Simulation summary

r2SCAN meta-GGA run on Sr3Y4O9 (R3) finished: atomic volume = 16.1 A^3/atom
GFN1-xTB (tight binding) run on Pd₇Zn (I4/mmm, no. 139) finished: atomic volume = 15.6 A^3/atom
TM run on ZrTiPd (Cmcm, no. 63) finished: atomic volume = 17.9 A^3/atom
DFT (PBEsol) run on Zn3S2Se (P3m1), -1.5% biaxial strain in the (0001) plane finished: atomic volume = 19.9 A^3/atom
r2SCAN0 run on ordered Si₀.₈₇₅Ge₀.₁₂₅ (I-42m, no. 121) finished: atomic volume = 20.1 A^3/atom
LAK run on Th₂N₂Se (P-3m1, no. 164), [1-100] axis strained uniaxially by +2% finished: atomic volume = 21.2 A^3/atom
DFT (PBEsol) run on cristobalite-type AlPO4 (I-4), +2.25% uniaxial strain along [100] finished: atomic volume = 16.2 A^3/atom [measured: unstrained AlPO4 (P3121): volume = 12.89 Å³/atom (diffraction)]
DFT (PBEsol) run on MgZr₂Al (I4/mmm, no. 139) finished: atomic volume = 19.9 A^3/atom
HSE06 hybrid DFT run on LuScIn₄S₈ (C2/m, no. 12) finished: atomic volume = 24.0 A^3/atom
r2SCAN+SOC run on AlAgSeS (P3m1, no. 156) finished: atomic volume = 19.8 A^3/atom
SevenNet-0 (machine-learned potential) run on ZrAgGa (C2/m, no. 12) finished: atomic volume = 18.9 A^3/atom
r2SCAN meta-GGA run on NiPdAg₂O₄ (P2/m, no. 10), (001) in-plane biaxial strain of -1% finished: atomic volume = 12.4 A^3/atom
SCAN+rVV10 run on AgCu₅ (P4/mmm, no. 123), [110] axis strained uniaxially by +1.5% finished: atomic volume = 12.2 A^3/atom
MACE-MPA-0 (machine-learned potential) run on Cu₂IrAg (Pmmm, no. 47) finished: atomic volume = 14.2 A^3/atom
PET-MAD-S 1.6 (machine-learned potential) run on CsAuZnSe₂ (Cmme, no. 67) finished: atomic volume = 29.3 A^3/atom
DFT (PBEsol) run on Ga₂AlBP₄ (R3m, no. 160) finished: atomic volume = 18.0 A^3/atom
rVV10 run on GaBr₂I (P-1, no. 2), at 4 GPa finished: atomic volume = 28.9 A^3/atom
r2SCANh run on CZTS (Cu₂ZnSnS₄) (I-42m, no. 121), [100] axis strained uniaxially by +1.5% finished: atomic volume = 19.9 A^3/atom [measured: unstrained Cu2ZnSnS4 (I-4): volume = 20.02 Å³/atom (293 K, diffraction)]
HSE06 hybrid DFT run on ZrCo₂As₂ (I4/mmm, no. 139) finished: atomic volume = 14.4 A^3/atom
r2SCAN meta-GGA run on CuAu-ordered Ga₀.₅Al₀.₅N (P-4m2, no. 115) finished: atomic volume = 10.9 A^3/atom
r2SCAN meta-GGA run on Cd3Mg3S2Se4 (P-3m1) finished: atomic volume = 20.8 A^3/atom
BLYP run on ordered IrPTe₀.₇₅S₀.₂₅ (R3, no. 146), (0001) in-plane biaxial strain of -3% finished: atomic volume = 18.5 A^3/atom
optPBE-vdW run on PtAu2Cu9 (P-3m1) finished: atomic volume = 13.5 A^3/atom
Stillinger-Weber (force field) run on CdZn₂SeTe₂ (P2, no. 3), [010] axis strained uniaxially by -1.2% (remark: doubtful: it relaxed to a cell whose proportions differ from the given one's by over 8%) finished: atomic volume = 26.5 A^3/atom